r²SCANh predicts that NiO (nickel monoxide) (space group R-3m) (-3% uniaxial strain parallel to [1-100]) (remark: doubtful: the step to a band edge, which was taken from another method's bands, may not hold here) has a computed band-gap energy of 3.98 eV. In the lab, unstrained NiO (R-3m) shows a band gap of 4.0 eV (powder, O K-edge x-ray emission and absorption). optB88-vdW gives IrPt3Rh4 (space group R-3m) (at 1.5 GPa) a computed band-gap energy of 0.00 eV. DFT-HSE06 predicts that Ba2YLuO5 (space group P1) has a computed band-gap energy of 4.03 eV. GW (G0W0 from HSE06) gives MgZnGeSe2S2 (space group C2) a computed band-gap energy of 3.44 eV. DFT-HSE06 predicts that Na2YSbSe4 (space group P2/m) has a computed band-gap energy of 1.71 eV. DFT-r2SCAN gives Cs5AgO2Te (space group P4/mmm) a computed band-gap energy of 1.43 eV. HISS gives body-centered tetragonal indium metal (+1.6% strain along [110], no Poisson relaxation) a computed band-gap energy of 0.00 eV. In the lab, unstrained In (I4/mmm) shows a band gap of 0 eV (a metal, no gap). r²SCANh gives AlTe (aluminium monotelluride) (space group R-3m) (+1.5% equibiaxial strain in (0001), other strain components zero) a computed band-gap energy of 1.73 eV.